DFT results

TiRh3 (Pm-3m); LDA; mean atomic volume 13.4 Å3/atom; vs lab value: volume 13.96 Å³/atom (diffraction)
ZnCd2S2Se (I-4m2), -0.5% biaxial strain parallel to (001); LDA; mean atomic volume 23.2 Å3/atom
Zn4TeSe2S (P-42m); PW91; mean atomic volume 24.7 Å3/atom
Cu6S2HCl (C2); PBEsol; mean atomic volume 13.9 Å3/atom